{"compound": "CaF2", "system": "(010) film, about 7 Å thick", "method": "PBEsol", "ionization potential [eV]": 7.87}
{"compound": "theta-Al₂Cu", "method": "PBEsol", "a-axis lattice constant [Å]": 6.023, "c-axis length [Å]": 4.790, "ρ [g/cm³]": 4.492, "mean nearest-neighbor separation [Å]": 2.508, "minimum atomic pair distance r_min [Å]": 2.395, "observed": "a = 6.062, c = 4.89 Å (tetragonal), density = 4.27 g/cm³ (θ)"}
{"compound": "MnBi₂Te₄", "space_group": "R3̄m, rhombohedral", "system": "sheet, 2L", "method": "revTPSS", "calculated band gap Eg [eV]": 0.62, "observed": "MnBi2Te4 (R-3m): band gap = 0.06 eV (film, 2 layers, 7 eV laser ARPES)"}
{"compound": "Fe₃CoB₂(110) slab", "space_group": "Fmm2, orthorhombic", "system": "3.6 Å slab", "method": "PBE", "mean nearest-neighbor separation [Å]": 1.990, "film thickness t from the outermost nuclear positions [Å]": 2.585, "minimum atomic pair distance r_min [Å]": 1.823}
{"compound": "CoCuAl2", "space_group": "Pmc21", "system": "(010) surface, 5.1 Å film", "method": "vdW-DF-C09", "remark": "doubtful: it includes the strain energy of another functional's geometry", "surface energy γ [J/m2]": 2.17}
{"compound": "SiWO₄(100) slab", "space_group": "Cmmm, orthorhombic", "system": "9.5 Å slab", "method": "PBEsol", "surface energy γ [J/m2]": 1.73}
{"compound": "Co", "space_group": "Fm-3m", "system": "(110) surface, 8.6 Å film", "method": "PBEsol", "N(E) within ~0.2 eV of EF [states/eV per atom]": 1.125, "spin polarization around the Fermi energy [%]": -72.46, "maximum site-projected spin moment [μB]": 1.821}
{"compound": "FePtNi", "space_group": "Cm, monoclinic", "system": "neutral nickel-site vacancy (next to 3 Fe, 3 Ni and 6 Pt), 36-atom simulation cell", "method": "PBE", "N(E) within ~0.4 eV of EF [states/eV per atom]": 0.991, "spin polarization around the Fermi energy [%]": -49.69, "total spin magnetic moment of the cell [μB]": 46.48, "maximum site-projected spin moment [μB]": 2.973}
{"compound": "KRbAgAlF₆", "space_group": "F4̄3m, cubic", "method": "PBEsol", "E_form [eV per atom]": -2.78}
{"compound": "TaTe2", "space_group": "P63/mmc", "method": "PBE", "remark": "doubtful: it includes the strain energy of another functional's geometry", "E_form [eV per atom]": -0.29}
{"compound": "PtNiGe2", "space_group": "Pmn21", "system": "(100) surface, 5.4 Å film", "method": "rev-vdW-DF2", "remark": "doubtful: it includes the strain energy of another functional's geometry", "surface energy γ [J/m2]": 1.52}
{"compound": "Al₄N₃P(112̄0) slab", "space_group": "P3m1, trigonal", "system": "4.9 Å slab", "method": "PBEsol", "conduction band minimum below the vacuum level [eV]": 3.72}
{"compound": "YSc₄In₂N₇", "space_group": "Cm, monoclinic", "system": "neutral scandium-site vacancy (site 4 of 4), 28-atom simulation cell", "method": "PBE", "remark": "doubtful: the moment doesn't fit the electron count, so bands are partly filled on this k-mesh", "calculated max. energy gap near EF [eV]": 1.282, "calculated E_LUMO − E_HOMO [eV]": 0.000}
{"compound": "ZrSiC₂", "space_group": "P3m1, trigonal", "system": "substitutional nitrogen impurity at the carbon site (site 2 of 6), 1/24 substitution", "method": "BLYP", "remark": "doubtful: the moment doesn't fit the electron count, so bands are partly filled on this k-mesh", "total spin magnetic moment of the cell [μB]": 0.545, "maximum site-projected spin moment [μB]": 0.037}
{"compound": "MgZnS₂", "space_group": "Cm, monoclinic", "method": "PBEsol", "mean clamped-ion dielectric constant": 4.964, "long-wavelength index of refraction (isotropic average)": 2.228}
{"compound": "MgCdSe₂(112̄0) slab", "space_group": "R3m, rhombohedral", "system": "6.4 Å slab", "method": "WC", "ionization potential [eV]": 5.82}
{"compound": "Mg₃Zn₂O₅", "space_group": "Immm, orthorhombic", "system": "substitutional gallium impurity at the zinc site, 1/10 substitution", "method": "r²SCAN", "calculated max. energy gap near EF [eV]": 3.223, "calculated E_LUMO − E_HOMO [eV]": 0.000}
{"compound": "In3GaAs2Sb2", "space_group": "Pmm2", "method": "PBEsol", "a-axis lattice constant [Å]": 4.374, "unit-cell parameter b [Å]": 8.810, "c-axis length [Å]": 6.201, "ρ [g/cm³]": 5.612, "mean nearest-neighbor separation [Å]": 2.622, "mean bond length at the In site for 4-fold coordination [Å]": 2.723}
{"compound": "In4PSb3", "space_group": "Amm2", "method": "PBEsol", "E_form [eV per atom]": -0.07}
{"compound": "W3MoO12", "space_group": "Cm", "method": "r²SCAN", "remark": "doubtful: the cell's symmetry or starting geometry may have kept it from a lower structure", "calculated max. energy gap near EF [eV]": 1.510, "calculated E_LUMO − E_HOMO [eV]": 1.510}
{"compound": "CdHgZn₃S₅", "space_group": "R3m, rhombohedral", "method": "HSE06", "calculated band gap Eg [eV]": 1.85}
{"compound": "HfZr₃N₄", "space_group": "Pm3̄m, cubic", "system": "substitutional boron impurity at the nitrogen site (next to 6 Zr), 1/16 substitution", "method": "PBEsol", "substitution energy [eV]": 2.56}
{"compound": "InGa₃B₂P₆", "space_group": "P3m1, trigonal", "system": "neutral hydrogen interstitial, 36-atom simulation cell", "method": "r²SCAN", "calculated max. energy gap near EF [eV]": 0.490, "calculated E_LUMO − E_HOMO [eV]": 0.000}
{"compound": "Li₂AuGa(110) slab", "space_group": "F4̄3m, cubic", "system": "6.5 Å slab", "method": "PBEsol", "workfunction [eV]": 3.77}